1. Cs2PoI6 (Fm-3m, No. 225), +4.5% biaxial strain in the (110) plane: HSE06 computed Eg^dir 2.506 eV
2. zircon-type ScVO4 (I4_1/amd, No. 141), +2% biaxial strain in the (001) plane: HSE06 computed Eg^dir 4.287 eV, E_strain 7.106 meV/atom, mean in-plane stress (negative in compression) 4.932 GPa; vs observed: unstrained ScVO4 (I41/amd): optical gap = 3.49 eV (77 K, lowest band of the luminescence excitation spectrum)